Calculated properties

- monoclinic Sc5Si6 (P2/m), magnesium incorporated on the scandium sublattice (site 2 of 3), 1 in 20: HISS average DOS within approximately ±0.4 eV of the Fermi level 0.309 states/eV per atom
- Ta2WMoN4 (P2/m), neutral Mo vacancy, 32-atom cell, from the pure elements: GGA-PBEsol E_f 0.86 eV
- chalcopyrite MgSiP2, antimony incorporated on the silicon sublattice, 1 in 16: r²SCAN lattice parameter a 5.739 Å, unit cell dimension c 10.26 Å, mean distance between the dopant and its 4 nearest neighbours 2.542 Å, relative change in mean atomic volume 1.266 %
- alpha-PbBiVO5, neutral vanadium-site vacancy, 32-atom cell: LDA+U net μ_spin per cell 1 Bohr magnetons, largest local magnetic moment (spin contribution) 0.361 Bohr magnetons
- SrPt4In (F-43m): vdW-DF3-opt2 average DOS within approximately ±0.4 eV of the Fermi level 0.402 states/eV per atom
- Ca6ZrSe8 (Fm-3m), neutral H interstitial, 30-atom cell, from the pure elements: vdW-DF-cx (remark: doubtful: it includes the strain energy of another functional's geometry) E_f 1.66 eV
- tetragonal IrPt2Ni3Al6 (P4mm), neutral nickel-site vacancy (next to 8 Al, 1 Ir and 5 Ni), 48-atom cell: r²SCAN (remark: doubtful: a reported test of magnetic order or of stability may not show what is said of it) average DOS within approximately ±0.4 eV of the Fermi level 0.346 states/eV per atom
- NiAs-type AlP (10-10) surface, 12.4 Å film: MGGAC work function 6.13 eV
- trigonal HgGeTe (P3m1), neutral germanium-site vacancy, 27-atom cell, from the pure elements: r2SCAN+SOC (remark: doubtful: it includes the strain energy of another functional's geometry) E_f 0.29 eV
- wurtzite GaP (P63mc): GGA-PBEsol computed largest eigenvalue gap in the neighborhood of the Fermi level 1.288 eV, computed ε(lowest unoccupied) − ε(highest occupied) 1.288 eV; vs measured: GaP (P63mc): band gap 2.19 eV (nanostructure, film, 10 K, photoluminescence excitation)
- hexagonal TaWC2 (11-20) surface (P-6m2), 4.4 Å film: r2SCAN+SOC work function 4.35 eV
- orthorhombic FeCo3Ni12 (Amm2): GGA-PBEsol net spin moment 0.97 μ_B/atom
- MnRuBi4 (P2/m): GGA-PBEsol net spin moment 0.38 μ_B/atom
- Sr4TaTi3O12 (Im-3m), neutral Ti vacancy, 40-atom cell, from the pure elements: GGA-PBEsol E_f 10.56 eV
- PtAu (P63/mmc), (10-10) surface, 14.5 Å film: r2SCAN+SOC average DOS within approximately ±0.4 eV of the Fermi level 0.662 states/eV per atom
- Co5Ge3 (P63/mcm), (10-11) surface, 5.6 Å film: DFT-LDA average DOS within approximately ±0.2 eV of the Fermi level 1.465 states/eV per atom, DOS spin polarization near E_F -50.85 %, largest local magnetic moment (spin contribution) 1.275 Bohr magnetons
- hexagonal ZrCrAlC (11-20) surface (P-6m2), 7.7 Å film: r²SCAN (remark: doubtful) work function 3.25 eV
- monoclinic Sr3CaCd4P6 (Cm): PBEsol+D3(BJ) (remark: doubtful: it includes the strain energy of another functional's geometry) mixing energy relative to Sr2Cd2P3 and Ca2Cd2P3 in the C2/m structure 8.844 meV atom⁻¹
- tetragonal Cd6NiPtAu4 (I4/mmm): PET-OMat-S (machine-learned potential) polycrystalline transverse sound velocity 1.220 km s⁻¹, θ_D from the mean sound velocity 155.8 K
- monoclinic Cs2RbInI4 (P2/m), sulfur incorporated on the iodine sublattice (next to 3 Cs, 1 In and 2 Rb), 1 in 16: r²SCAN substitution energy 1.58 eV
- monoclinic Nb2MnIr3 (P2/m): HISS computed bandgap 0.00 eV
- triclinic Ag4Zn2SnSiO8 (P1): HSE average distance d_avg from Sn to the 4 nearest atoms 1.951 Å
- KRb3CdP2 (R3m): HSE computed bandgap 1.31 eV
- CaZnIn (P31m): r²SCAN average DOS within approximately ±0.4 eV of the Fermi level 0.535 states/eV per atom
- γ-InSe, atomically thin sheet, 2 layers: r2SCAN+D4 E_vac − E_CBM 4.42 eV; vs measured: InSe (layered, R3m): electron affinity 4.45 eV (few layers)
- orthorhombic InGaS2Se (Cmc2_1), atomically thin sheet, 3 layers: rVV10 E_vac − E_CBM 5.24 eV
- tetragonal Y2O2BrI (P4mm), selenium incorporated on the bromine sublattice, 1 in 4: GGA-PBEsol (remark: doubtful: differences from other cells or methods may come from unequal k-meshes, smearings or other settings) largest local magnetic moment (spin contribution) 0.804 Bohr magnetons
- Zn3PbSe4 (Pm-3m): HISS volume per atom 21.5 Å^3/atom
- SrZnO2 (P3121), neutral Sr vacancy, 36-atom cell: r²SCAN average nearest-neighbor outward relaxation at the defect site 0.452 Å, largest displacement of a host atom 0.549 Å
- orthorhombic CaV3Sb4 (Fmmm): r2SCAN+SOC average DOS within approximately ±0.4 eV of the Fermi level 0.752 states/eV per atom
- M-YTaO4 (C2/c), Fe substituting for Ta, 1 in 4: HLE16 net μ_spin per cell 3 Bohr magnetons, largest local magnetic moment (spin contribution) 2.737 Bohr magnetons
- orthorhombic WMoS3Se (Pmc2_1), atomically thin sheet, 1 layer: r2SCAN+D3(BJ) heat of formation -0.86 eV atom⁻¹